Within DFT-r2SCAN, B-for-W substitution in amorphous W₂N (averaged over sites) (remark: not checked against measurements; a learned potential made the glass; some hops end in hardly any well; some hops don't start from their lowest state; sites were chosen for an easy hop of the host's atom) is found to have an Em (hop into adjacent W vacancy) of 1.71 eV.

gaseous TiCl2Br2 (name: dibromodichlorotitanium) was studied in CCSD(T)//ωB97X-D3(BJ) (remark: not checked against measurements; a large triples correction), where its vertical electron affinity equals 2.28 eV, its EA (adiabatic) equals 2.78 eV and its VDE of the anion equals 3.13 eV.

the WC-type WC (0001) twin boundary was studied in DFT-PBEsol (remark: not checked against measurements), where its work of separation, W_sep equals 9.66 J m-2.

The Al_Sn defect in tetragonal rutile tin dioxide (direction-averaged, q = -1, n_def = 1e20 cm⁻³, carrier-phonon scattering not included) was studied in HSE06 (partly with r2SCAN force constants) + T-matrix and Boltzmann transport (remark: the same calculation in r2SCAN missed its lab check on dopants that give free carriers; the defect's scattering is probably a little low), where its lattice thermal conductivity κL at 300 K including only the force-constant perturbation of the defect equals 40.7 W/m·K.

Pd2Sn [Pnma] (axes b < a < c) was studied in DFT-r2SCAN, where its a-axis lattice constant equals 5.699 angstrom, its b equals 4.337 angstrom and its lattice constant c equals 8.160 angstrom. As measured, it has a = 5.65, b = 4.31, c = 8.12 Å (on the paper's own axes).

t-phase ZrO₂ (P42/nmc) with 3.12% Mg (cation-site basis) and 1.56% compensating O vacancies (O-site basis) (film constrained in plane to the (111) net of the polar phase, biaxially strained by +1%, own lowest-energy orientation, alloy modeled by one Zr₃₁MgO₆₃ SQS) was studied in DFT (LDA) (remark: not checked against measurements), where its tr(ε∞)/3 equals 5.47.

Within ωB97M-V without VV10//ωB97X-D3(BJ), gaseous CoBr2 (name: cobalt dibromide) is found to have a permanent electric dipole moment of 0.00 D.

Within PBE0-D3(BJ)//ωB97X-D3(BJ), the gas-phase dissociative electron attachment e⁻ + Te(OMe)2 → Te(OMe) + OCH3⁻ (remark: not checked against measurements) is found to have a thermodynamic energy threshold E_thr at 0 K of 0.82 eV.

The reaction Si-N + H2 → Si-H + H-N of one molecule with one Si-N bond in amorphous SiCN:H with a hydrogen content of 39 at.% (simulation cell Si₃₆N₂₂C₂₈H₅₄) (at one 1.73 Å bond picked as typical, with the attacked Si bonded to 2 N and 2 C, and the leaving N to 1 H and 2 Si at angles of 121° and 123° to the bond, in the product) was studied in r2SCAN+rVV10 (remark: the glass is a bond-switching model), where its Si(attacked)–N(leaving) distance equals 3.58 angstrom, its d(Si–H) between the attacked atom and the attacking atom from the molecule equals 1.47 angstrom, its interatomic distance between the reacting molecule's attacking H and the migrating H equals 1.81 angstrom and its distance between the leaving N and the transferred H equals 1.01 angstrom.

the gas-phase reaction Hf(iPr)Cl3 → HfHCl3 + propene was studied in ωB97M(2)//PBE0-D3(BJ) (remark: not checked against measurements), where its enthalpy of reaction at 298 K equals 126.8 kJ mol⁻¹.

Within HSE06 on r2SCAN geometries, a Zn atom (bonded to 5 O; 3.06 Å from the defect) at interstitial H (charge +1; as a hydroxyl; nearest metals Zn at 2.3 Å, Ga at 2.4 Å, Zn at 2.8 Å, Zn at 2.9 Å and Zn at 3.1 Å) in low-density amorphous InGaZnO₄ (5.53 g/cm³) (remark: such values missed their lab check; a learned potential made the glass) is found to have a C_Q(⁶⁷Zn) of -17.8 MHz.

Within DFT-PBEsol, the CsCl-type RuAl(110) / 4 atomic planes of bcc Mo(110) / CsCl-type RuAl(110) junction (listed from the bottom up, matched at 2:4:2 surface cells, strained by up to 3.5%, close-packed rows parallel) (remark: the same calculation in r2SCAN missed its lab check; an idealized interface) is found to have a Dupré work of adhesion WA between Mo and the RuAl on top of it of 5.71 J m-2.